Computed values

- Nb<sub>2</sub>O<sub>7</sub>Sr<sub>2</sub> (C2/m): r2SCAN G 22 GPa, E-modulus 60 GPa
- KAg3Zn2 (P6/mmm): r2SCAN G 20 GPa, E-modulus 54 GPa
- La<sub>2</sub>O<sub>5</sub>Se<sub>2</sub>Zr<sub>2</sub> (I4/mmm): r2SCAN G 51 GPa, E-modulus 132 GPa
- Ag<sub>2</sub>Ba<sub>2</sub>Se<sub>3</sub> (C2/m): r²SCAN+rVV10 G 14 GPa, E-modulus 38 GPa
- Sc2Cu2In (P4/mbm): r2SCAN G 47 GPa, E-modulus 120 GPa
- InPd<sub>8</sub>Te<sub>2</sub> (C2/m): r2SCAN G 31 GPa, E-modulus 85 GPa
- ClO<sub>2</sub>SbZn (P2<sub>1</sub>/m): r²SCAN+rVV10 G 27 GPa, E-modulus 70 GPa
- CuMnVO4 (Cmcm): r²SCAN+U G 43 GPa, E-modulus 116 GPa
- Ge<sub>3</sub>Sr (I4/mmm): r2SCAN G 36 GPa, E-modulus 87 GPa
- CoMn (R-3m): r2SCAN G 63 GPa, E-modulus 163 GPa
- Ho2Fe17C3 (R-3m): r2SCAN G 82 GPa, E-modulus 210 GPa
- Br<sub>3</sub>RbZn (Cmc2<sub>1</sub>): r²SCAN+rVV10 G 6 GPa, E-modulus 17 GPa
- CeK<sub>2</sub>MnO<sub>4</sub> (P2/m): r²SCAN+U G 39 GPa, E-modulus 102 GPa
- Ca<sub>3</sub>CdTe<sub>4</sub> (P-43m): r2SCAN G 5 GPa, E-modulus 15 GPa
- B<sub>7</sub>RuSc<sub>3</sub> (Cmcm): r2SCAN G 186 GPa, E-modulus 428 GPa
- Au<sub>2</sub>F<sub>8</sub>Si (P-1): r²SCAN+rVV10 G 12 GPa, E-modulus 33 GPa
- HgSnS3 (C2221): r2SCAN G 11 GPa, E-modulus 29 GPa
- Y2TiN3 (Immm): r2SCAN G 141 GPa, E-modulus 341 GPa
- CdGa<sub>2</sub>O<sub>4</sub> spinel: r2SCAN G 59 GPa, E-modulus 159 GPa
- epsilon-Ag<sub>3</sub>Sn (Pmmn): r2SCAN G 27 GPa, E-modulus 74 GPa [experimental value: Young's modulus = 78.9 GPa (nanoindentation)]
- As<sub>3</sub>Sb<sub>2</sub>Se<sub>9</sub> (P2<sub>1</sub>/c): r²SCAN+rVV10 G 8 GPa, E-modulus 20 GPa
- Zr5Sn3O (P63/mcm): r2SCAN G 67 GPa, E-modulus 172 GPa
- C<sub>3</sub>N<sub>3</sub>RhSr<sub>3</sub> (P6<sub>3</sub>/m): r2SCAN G 23 GPa, E-modulus 61 GPa
- GeK<sub>2</sub>Se<sub>3</sub> (P-1): r2SCAN G 8 GPa, E-modulus 20 GPa